Computed values

K2CaH3F (Immm)
functional: PBEsol+D4
volume per atom: 18.7 Å³ per atom

In4AsSb3 (P3m1)
functional: r²SCAN
volume per atom: 33.5 Å³ per atom

FeCr2S4 (C2/m)
functional: HSE
volume per atom: 13.4 Å³ per atom
experiment: FeCr2S4 (Fd-3m): volume = 17.85 Å³/atom (diffraction)

molybdenum boride MoB2 (I4_1/amd)
functional: GGA-PBEsol
volume per atom: 8.6 Å³ per atom
experiment: MoB2 (P6/mmm): volume = 8.14 Å³/atom (diffraction)

aluminum scandium oxide AlSc3O6 (R3)
functional: r2SCAN+rVV10
volume per atom: 10.7 Å³ per atom

ZnBiO2I (I4mm)
functional: r2SCAN+D4
volume per atom: 19.4 Å³ per atom

ScCuOSe (P4/nmm)
functional: r²SCAN
volume per atom: 14.8 Å³ per atom

Rh2Sn3Pb intermetallic (Fmm2)
functional: r2SCAN-L
volume per atom: 20.7 Å³ per atom

barium ruthenium iron selenide BaRuFeSe6 (P312)
functional: GGA-PBEsol
volume per atom: 24.7 Å³ per atom

Hg2Sn4Se5Te (P3m1)
functional: GGA-PBEsol
volume per atom: 25.8 Å³ per atom

CuAl2PS2 (I-4m2)
functional: GGA-PBEsol
volume per atom: 18.8 Å³ per atom

rhombohedral Ca3SiO5 (R3m), +0.5% uniaxial strain along [0001]
functional: r²SCAN
volume per atom: 13.7 Å³ per atom
experiment: unstrained Ca3SiO5 (R3m): volume = 13.10 Å³/atom (diffraction)

Ag2Ga2S3Te (C2)
functional: DFT-LDA
volume per atom: 22.4 Å³ per atom

ordered Ta0.5Nb0.5Mo3 (P4/mmm)
functional: r²SCAN
volume per atom: 16.1 Å³ per atom

CoNiAl2 intermetallic (Cm)
functional: MACE-MPA-0 (machine-learned potential)
volume per atom: 12.0 Å³ per atom

BaSrAg2P2 (P-3m1)
functional: PBEsol+SOC
volume per atom: 23.7 Å³ per atom